Computed values

compound  symmetry  system  method  remark  result  experiment
YNi4Cu  F-43m  -  PBEsol+DMFT  -  largest lasting moment of a d shell in the paramagnet 0.164 μB; largest instantaneous moment of a d shell 1.013 μB; mass enhancement of the quasiparticles 1.675  -
tetragonal CuZn₂AlTe₄  I-42m  -  hybrid DFT (HSE06)  -  computed band gap 2.19 eV  -
rhombohedral CdSnO₃  -  -0.75% axial strain in the [11-20] direction  DFT-PBEsol  -  lowest optical phonon at the zone centre (negative if imaginary) 102.9 cm⁻¹  -
trigonal RbLiSnCl₆  P312  under biaxial strain of +1.6% in the (0001) plane, other dimensions fixed  PET-OMat-S+D3(BJ) (machine-learned potential)  -  energy relative to the unstrained cell 1.884 meV/atom; mean in-plane stress, positive in tension 0.618 GPa  -
monoclinic Sn₇Ge₆PbSi₂  Pm  -  optB88-vdW  doubtful: it includes the strain energy of another functional's geometry  formation energy 0.12 eV per atom  -
Ga3AlN4  P-43m  +1.6% biaxial strain in the (001) plane  DFT (r2SCAN)  -  energy relative to the unstrained cell 4.650 meV/atom; mean in-plane stress, positive in tension 4.136 GPa  -
orthorhombic SrNb₂O₆  Pbam  -  DFT-PBEsol  doubtful  hole mass (harmonic mean over directions) 1.635 m_e  -
monoclinic GaAl₃N₃As  Cm  at 4 GPa  LAK  -  density of states within about 0.2 eV of the Fermi level 0.054 states/eV per atom  -
tetragonal BaCaLaNbO₆  I-4  -  MACE-MPA-0+D3(BJ) (machine-learned potential)  -  formation energy -3.16 eV per atom  -
cubic Y₂O₃  Ia-3  -  DFT-PBEsol  -  computed band gap 4.12 eV  band gap = 5.6 eV (cubic)
Li3NbO4  I-42m  -  DFT (r2SCAN)  without LO-TO splitting  highest zone-center phonon frequency 815 cm⁻¹  -
Ti2S3Te  P3m1  -  rVV10  -  lowest optical phonon at the zone centre (negative if imaginary) 20.49 cm⁻¹  -
cubic V₃RuN  Pm-3m  -  HSE12s  -  density of states within about 0.2 eV of the Fermi level 0.642 states/eV per atom  -
Pb3SnTi2O9  P4mm  -  DFT (LDA)  -  computed band gap 1.10 eV  -
rhombohedral Mg₂HgZn₂S₅  R3m  -  PET-OMat-S (machine-learned potential)  -  lowest optical phonon at the zone centre (negative if imaginary) 24.72 cm⁻¹; mean lattice thermal conductivity at 300 K 3.671 W/(m K); lattice thermal conductivity across the c axis at 300 K 5.030 W/(m K); lattice thermal conductivity along the c axis at 300 K 0.953 W/(m K); mean lattice thermal conductivity at 300 K with a single isotope of each element 3.789 W/(m K)  -
trigonal CdHg₅S₄Te₂  P3m1  +3% axial strain in the [11-20] direction  hybrid DFT (HSE06)  -  computed band gap 0.00 eV  -
orthorhombic Ca₂AuNi₂  Immm  -  PET-OMat-S (machine-learned potential)  -  volume 19.6 Å³ per atom  -
orthorhombic TaNbSb₂O₁₀  Amm2  -  SevenNet-0 (machine-learned potential)  -  volume 17.5 Å³ per atom  -
monoclinic Sc₆Bi₂SbS₃  C2/m  -0.8% axial strain in the [010] direction  DFT (r2SCAN)  -  lattice constant a 6.757 Å; lattice constant b 11.60 Å; lattice constant c 6.996 Å; density 5.792 g/cm³; mean distance to the nearest neighbour 2.714 Å; shortest distance from Sb to its first shell of neighbours 2.912 Å  -
orthorhombic LaTaO₄  -  +1% axial strain in the [010] direction  DFT-PBEsol  -  lowest optical phonon at the zone centre (negative if imaginary) 55.90 cm⁻¹; mean electronic relative permittivity 5.140; long-wavelength refractive index (mean over directions) 2.267  unstrained LaTaO4 (monoclinic P21/c): electronic permittivity = 4.63 (ceramic, 300 K, infrared reflectivity fit)
cubic InNbCu₄  F-43m  -  PET-OMat-S (machine-learned potential)  -  shear modulus (Hill average) 36.01 GPa; Young's modulus (Hill average) 98.87 GPa; elastic constant C11 155.6 GPa; elastic constant C12 116.4 GPa; elastic constant C44 54.04 GPa; Poisson's ratio (Hill average) 0.373  -
CsBaF3  R3c  on the lattice of FrBaF3  DFT (r2SCAN)  -  computed band gap 6.42 eV  -
trigonal WTiSi₂C₄  P3m1  -  DFT-PBEsol  -  formation energy 0.04 eV per atom  -
orthorhombic CrCu₃Te₂Se₂  Cmm2  -  MACE-MPA-0 (machine-learned potential)  -  volume 25.0 Å³ per atom  -
orthorhombic CaF₂  Pnnm  -  hybrid DFT (HSE06)  -  computed band gap 8.98 eV  CaF2 (Fm-3m): band gap = 12.1 eV
Zr2Zn2AlIn3  Fmmm  -  DFT (LDA)  -  computed band gap 0.00 eV  -
tetragonal TiCo₄Cu₃  I4/mmm  -  DFT (r2SCAN)  doubtful  bulk modulus 172 GPa  -
tetragonal LaRhBN  P4/nmm  -  MACE-MPA-0 (machine-learned potential)  -  formation energy -1.22 eV per atom  -
orthorhombic CdHg₂Zn₂Se₅  Imm2  -  Stillinger-Weber (force field)  -  shear modulus (Hill average) 24.29 GPa; Young's modulus (Hill average) 63.87 GPa; Poisson's ratio (Hill average) 0.315; longitudinal speed of sound in a polycrystal 3.664 km/s; transverse speed of sound in a polycrystal 1.905 km/s; elastic Debye temperature 214.8 K  -
orthorhombic CdZnTe₂  Pmc2₁  -  DFT (r2SCAN)  -  volume 31.8 Å³ per atom  -
rhombohedral CaHgI₂  R-3m  -  DFT-PBEsol  -  volume 40.1 Å³ per atom  -
tetragonal SrCo₂In₂  I4/mmm  -  BEEF-vdW  -  volume 21.3 Å³ per atom  -